| compound | space group | case | experiment | method | remark | result |
|---|---|---|---|---|---|---|
| VTe₂ (vanadium(IV) telluride) | - | free-standing 2D crystal, two layers, turned 180°, Te over Te | - | WC | - | maximum local spin moment 0.984 μB |
| SnAg | R3̄m, No. 166 | - | - | PET-OMat-S (machine-learned potential) | - | formation energy 0.04 eV per atom |
| WSTe | - | sheet, two layers, turned 180°, S over a hollow | - | HSE06 hybrid DFT | doubtful | electron affinity (EA) 2.93 eV |
| FeSeS | P2/m, No. 10 | 1 + 1 superlattice | - | PET-OMat-S+D3(BJ) (machine-learned potential) | - | formation energy -0.56 eV per atom |
| ordered HgTe₀.₅Se₀.₅ | P3m1, No. 156 | 1 + 1 superlattice | - | PET-OMAD-S+D3(BJ) (machine-learned potential) | - | mean atomic volume 30.6 Å^3/atom |
| Bi₂MnTe₄ | - | free-standing 2D crystal, two layers, parallel, Te over Te | - | PBE+D3(BJ) | - | maximum local spin moment 4.168 μB; bilayer E_bind per unit area 0.247 J/m2 |
| FeI₂ (iron diiodide) | - | free-standing 2D crystal, two layers, parallel, I over I | - | r2SCAN meta-GGA | - | theoretical energy band gap 0.00 eV |
| SnS2 | - | sheet, two layers, parallel, S over Sn | - | HSEsol | - | theoretical lowest direct bandgap 2.329 eV |
| GaSe (gallium monoselenide) | - | free-standing 2D crystal, two layers, turned 180°, Se over a hollow | - | HSE06 hybrid DFT | - | ionization energy 5.90 eV |
| Pt₃Co₃MoFe | P4̄m2, No. 115 | 1 + 1 superlattice | - | SevenNet-l3i5 (machine-learned potential) | - | largest normal-mode wavenumber at the simulation cell's Brillouin-zone center 256.2 1/cm |
| CsCaBr₃ (cesium calcium tribromide) | P6₃/mmc, No. 194 | - | - | DFT (PBE) | - | formation energy -2.06 eV per atom |
| CaCl₂ (calcium dichloride) | - | free-standing 2D crystal, two layers, turned 180°, Cl over Cl | - | PET-OMAD-S+D3(BJ) (machine-learned potential) | - | bilayer E_bind per unit area 0.157 J/m2 |
| In3AlAs2P2 | Amm2 | 1 + 1 superlattice | - | DFT (PBE) | - | electron effective mass 0.04 m_e |
| ordered Hf₀.₅Zr₀.₅WN₂ | P6̄m2, No. 187 | 2 + 2 superlattice | - | DFT (PBEsol) | - | D(E) averaged from about 0.4 eV below to about 0.4 eV above E_F 0.193 states/eV per atom |
| NbWS4 | P-6m2 | - | - | r2SCAN meta-GGA | doubtful | D(E) averaged from about 0.4 eV below to about 0.4 eV above E_F 0.347 states/eV per atom |
| ordered Sn₀.₅Si₀.₂₅Ge₀.₂₅C | P3m1, No. 156 | 1 + 1 superlattice | - | PET-OMat-S (machine-learned potential) | - | mean atomic volume 13.9 Å^3/atom |
| PdNiCo₂Si₃Ge | Pm, No. 6 | 2 + 2 superlattice | - | DFT (PBE) | - | mean atomic volume 13.0 Å^3/atom |
| BiLi₂SbS₄ | P4/mmm, No. 123 | 1 + 1 superlattice | - | r2SCAN meta-GGA | - | mean atomic volume 20.7 Å^3/atom |
| Sn2Ge2SSe3 | Pm | 2 + 2 superlattice | - | rev-vdW-DF2 | - | formation energy -0.37 eV per atom |
| WS2 | P63/mmc | - | WS2 (P63/mmc): Young's modulus = 302.4 GPa (monolayer) | GFN1-xTB (tight binding) | - | arithmetic mean of the Voigt and Reuss shear moduli 36.84 GPa; Young's modulus (Voigt–Reuss–Hill average) 92.55 GPa; second-order elastic constant C11 204.8 GPa; second-order elastic constant C12 40.00 GPa; second-order elastic constant C13 15.20 GPa; second-order elastic constant C33 81.91 GPa |
| AlGaNAs | P3m1, No. 156 | - | - | rSCAN | doubtful: it includes the strain energy of another functional's geometry | formation energy -0.35 eV per atom |
| α-titanium | P6₃/mmc, No. 194 | - | density = 4.5 g/cm³ (α, hexagonal), a = 2.951, c = 4.684 Å (α) | DFT (PBEsol) | - | volumetric mass density 4.780 g/cm³; mean nearest-neighbour (NN) spacing 2.838 Å; cell length a 2.893 Å; lattice parameter c 4.588 Å; average bond length from Ti to its 12 closest atoms 2.865 Å |
| InSbSeTe₂ | - | free-standing 2D crystal, two layers, turned 180°, Te over Se | - | PBE+D3(BJ) | - | cell length a 4.176 Å; mean nearest-neighbour (NN) spacing 2.931 Å; height difference Δz between the highest and lowest atoms 16.60 Å; centre-to-centre interlayer spacing 9.796 Å |
| GaP (gallium monophosphide) | - | - | volume = 20.24 Å³/atom (diffraction) | PBE+D3 | - | mean atomic volume 20.8 Å^3/atom |